We ran DFT-HSE06 on Sn₂Ba₃S₇ (P2₁/c) and found that its calculated energy gap is 3.33 eV.
We ran DFT-r2SCAN on RhAsPo (P2₁3) and found that its calculated energy gap is 0.27 eV.
When La₅N₄F (Immm) is calculated with DFT-HSE06, the calculated energy gap is 0.00 eV.
When Ga₁₆Ir₇Sc₆ (Fm3̄m) is calculated with DFT-r2SCAN, the calculated energy gap is 0.00 eV.
We ran r²SCAN+rVV10 on WO₈P₂ (C2/m) and found that its calculated energy gap is 2.53 eV.
We ran DFT-HSE06 on Sn₇Pt₈PdS₈ (P1) and found that its calculated energy gap is 0.14 eV.
When GdH₂Cl (R3̄m) is calculated with DFT-HSE06, the calculated energy gap is 2.54 eV.
When AuO (C2/m) is calculated with DFT-HSE06, the calculated energy gap is 0.81 eV.
We ran DFT-HSE06 on AlMnSi (I4/mmm) and found that its calculated energy gap is 0.00 eV.
When 8H-ZnS is calculated with DFT-HSE06, the calculated energy gap is 3.44 eV. Experiment gives it a band gap of 3.83 eV (8H).
When U₂O₅ (C2/c) is calculated with DFT-HSE06, the calculated energy gap is 3.13 eV.
We ran r²SCAN+rVV10 on I-Cu2WS4 (I-42m) and found that its calculated energy gap is 1.61 eV. Experiment gives it a band gap of 2.1 eV (powder, diffuse reflectance).
When CuBC₄N₄ (P4̄3m) is calculated with an optimally tuned hybrid with spin-orbit coupling, the calculated energy gap is 5.86 eV.
We ran r²SCAN+rVV10 on InSbS₄ (P2/m) and found that its calculated energy gap is 0.56 eV.
When ordered Ga₀.₅Al₀.₅Te (P6̄m2) is calculated with DFT-HSE06, the calculated energy gap is 1.73 eV.
We ran HSE06+D3 on SnCdAsP (I2₁2₁2₁) and found that its calculated energy gap is 0.91 eV.